DFT results

* Mg5S4Te in No. 82: hybrid DFT (HSE06) (remark: doubtful: it includes the strain energy of another functional's geometry) formation energy -1.42 eV per atom
* CH4 (methane) in No. 217: r²SCAN+D3(BJ) median energy of the optical transitions 12.92 eV
* MoPt5Cu4 in No. 123: PET-OMat-S (machine-learned potential) (remark: without LO-TO splitting) highest zone-center phonon 222 cm⁻¹
* InGa3Sb2As2 in No. 156, +3.6% uniaxial strain along [1-100]: PET-MAD-S 1.6 (machine-learned potential) energy relative to the unstrained cell 8.179 meV/atom, uniaxial stress, positive in tension 2.661 GPa
* Au4Ge in No. 125: HSEsol computed band gap 0.00 eV
* AgCd2GaSe4 in No. 8, -1% biaxial strain in the (010) plane: r²SCAN+D3(BJ) (remark: doubtful: the gap is so narrow that the bands may be crossed or inverted) computed band gap 0.13 eV; vs experiment: unstrained AgCd2GaSe4 (phase not stated): band gap = 1.7 eV (293 K, approximate value)
* Mn2CoPb in No. 216, on the lattice of Mn2CoGe: DFT (r2SCAN) largest spin moment on one atom 3.506 μB
* CoPtAs in No. 129: LAK density of states within about 0.2 eV of the Fermi level 0.275 states/eV per atom
* SnGePb4 in No. 156: r²SCAN+SOC computed band gap 0.00 eV
* Cu2PbSnSeTe3 in No. 40, on the lattice of Cu2CdSnSeTe3: hybrid DFT (HSE06) computed smallest direct gap 1.210 eV
* CS14 in No. 166, at 0.5 GPa: HSE06+D3 volume 26.0 Å³ per atom; vs experiment: CS14 (R-3m) at ambient pressure: volume = 25.30 Å³/atom (diffraction)
* NaBiSTe in No. 160: optPBE-vdW electron effective mass 0.17 electron masses